r²SCAN predicts that Ni2Ge (P63/mmc) (at 3 GPa) has a near-Fermi-level density of states (DOS, window half-width ≈ 0.2 eV) of 0.576 states/eV per atom.
PW91 gives NiSe (Fm-3m) (+1.5% biaxial strain in the (001) plane) a near-Fermi-level density of states (DOS, window half-width ≈ 0.2 eV) of 0.785 states/eV per atom, a ⟨vF⟩ of 6.667 10⁵ m/s and an average in-plane normal stress (+ tensile, − compressive) of 3.317 GPa.
optB88-vdW predicts that rock-salt HfN (Fm-3m) has a near-Fermi-level density of states (DOS, window half-width ≈ 0.2 eV) of 0.303 states/eV per atom, a ⟨vF⟩ of 11.00 10⁵ m/s, a G_VRH of 152.9 GPa, an E_Hill of 387.3 GPa, a C11 of 605.4 GPa and a C12 of 111.4 GPa. As measured, it has a shear modulus of 202 GPa (cubic), a Young's modulus of 420 GPa (ceramic, 298 K, stoichiometric, porosity unknown), a C11 of 679 GPa (295 K, neutron scattering) and a C12 of 119 GPa (295 K, neutron scattering).
GGA-PBE gives As2P2Zn4Zr (P4/mmm, #123) a near-Fermi-level density of states (DOS, window half-width ≈ 0.2 eV) of 0.173 states/eV per atom.
GGA-PBE gives Cu3Ir (R-3m, #166) (at the lattice parameters of IrCo3) a near-Fermi-level density of states (DOS, window half-width ≈ 0.2 eV) of 0.559 states/eV per atom and a ⟨vF⟩ of 4.813 10⁵ m/s.
SCAN gives HgPb4Rh (I422, #97) (ε = +1.5% along [100], all other strain components zero) a near-Fermi-level density of states (DOS, window half-width ≈ 0.2 eV) of 0.560 states/eV per atom.
r²SCAN predicts that CHf2N3V2 (C2/m, #12) (+3% (100) biaxial strain) has a near-Fermi-level density of states (DOS, window half-width ≈ 0.2 eV) of 0.562 states/eV per atom, an E_strained − E_unstrained of 30.39 meV per atom and an average in-plane normal stress (+ tensile, − compressive) of 14.87 GPa.
GGA-PBEsol predicts that zinc-blende MnN (F-43m) (+1% biaxial strain in the (110) plane) (remark: doubtful) has a near-Fermi-level density of states (DOS, window half-width ≈ 0.2 eV) of 0.607 states/eV per atom.
rSCAN predicts that BaMgGa4 (Pmmm) has a near-Fermi-level density of states (DOS, window half-width ≈ 0.2 eV) of 0.403 states/eV per atom.
DFT-LDA gives Cd3S2Se (P-3m1, #164) (remark: doubtful) a near-Fermi-level density of states (DOS, window half-width ≈ 0.2 eV) of 0.148 states/eV per atom.
revPBE predicts that CoGe2NiPd2Si2 (Pm, #6) has a near-Fermi-level density of states (DOS, window half-width ≈ 0.2 eV) of 0.292 states/eV per atom.
GGA-PBE gives AlPb3 (P-6m2, #187) a near-Fermi-level density of states (DOS, window half-width ≈ 0.2 eV) of 0.579 states/eV per atom and a ⟨vF⟩ of 9.408 10⁵ m/s.
GGA-PBEsol gives C15 HfNi2 (Fd-3m) a near-Fermi-level density of states (DOS, window half-width ≈ 0.2 eV) of 0.639 states/eV per atom.
r²SCAN gives face-centered cubic Ag a near-Fermi-level density of states (DOS, window half-width ≈ 0.2 eV) of 0.257 states/eV per atom, a ⟨vF⟩ of 14.73 10⁵ m/s, a G_VRH of 29.58 GPa, an E_Hill of 81.01 GPa, a C11 of 124.2 GPa and a C12 of 92.94 GPa. Experimentally, it has a shear modulus of 30 GPa (fcc), a Young's modulus of 81 GPa (fcc, 293 K), a C11 of 120 GPa (fcc, single crystal, 298 K) and a C12 of 94 GPa (fcc, single crystal).
rev-vdW-DF2 predicts that GeO4Zn3 (Cm, #8) (at the lattice parameters of Sn3GeO4) (remark: doubtful: a control may not isolate what it is meant to, or may not be quite as described) has a near-Fermi-level density of states (DOS, window half-width ≈ 0.2 eV) of 0.127 states/eV per atom.
GGA-PBEsol predicts that Mn3GaN (Pm-3m) has a near-Fermi-level density of states (DOS, window half-width ≈ 0.2 eV) of 0.689 states/eV per atom, a spin polarization near the Fermi level of -29.53 % and a maximum local spin moment of 0.995 μ_B. As measured, it has an ordered moment of 2.34 μB (cubic, for Mn, 4.2 K).
revPBE predicts that ReSSe (P-6m2) has a near-Fermi-level density of states (DOS, window half-width ≈ 0.2 eV) of 0.869 states/eV per atom.
r²SCAN gives CCrHf4N4 (R3m, #160) (at the lattice parameters of Hf4TiCN4) a near-Fermi-level density of states (DOS, window half-width ≈ 0.2 eV) of 0.238 states/eV per atom, a spin polarization near the Fermi level of -6.57 % and a maximum local spin moment of 2.538 μ_B.
GGA-PBE predicts that NiTi (P-6m2, #187) (external pressure of 7.5 GPa) has a near-Fermi-level density of states (DOS, window half-width ≈ 0.2 eV) of 1.353 states/eV per atom and a ⟨vF⟩ of 2.239 10⁵ m/s.
GGA-PBE predicts that Heusler MnFe2Al (Fm-3m) (on the lattice of VFe2Al) (remark: doubtful) has a near-Fermi-level density of states (DOS, window half-width ≈ 0.2 eV) of 0.446 states/eV per atom and a spin polarization near the Fermi level of 84.84 %.
MS2 gives Mn (Im-3m, #229) a near-Fermi-level density of states (DOS, window half-width ≈ 0.2 eV) of 1.525 states/eV per atom, a ⟨vF⟩ of 4.285 10⁵ m/s and a maximum local spin moment of 0.000 μ_B. Measurements on Mn (α-Mn, I-43m) find an ordered moment of 1.78 μB (for Mn, second of four inequivalent Mn sites).
optB88-vdW gives ordered Sn0.25Si0.25Ge0.5 (Fmm2, #42) a near-Fermi-level density of states (DOS, window half-width ≈ 0.2 eV) of 0.055 states/eV per atom.
GGA-PBEsol predicts that HfN3W2 (P-3m1, #164) has a near-Fermi-level density of states (DOS, window half-width ≈ 0.2 eV) of 0.404 states/eV per atom.
GGA-PBE predicts that Nb2CO (P3m1) (on the lattice of Nb2CN) has a near-Fermi-level density of states (DOS, window half-width ≈ 0.2 eV) of 0.395 states/eV per atom, a ⟨vF⟩ of 2.546 10⁵ m/s, an isotropically averaged Drude plasma energy of 2.421 eV, a Drude ħω_p (ab-plane component) of 2.519 eV, a Drude plasma energy ħω_p along the c axis of 2.213 eV and an orientationally averaged ρλ figure of merit of 27.01 10⁻¹⁶ Ω m².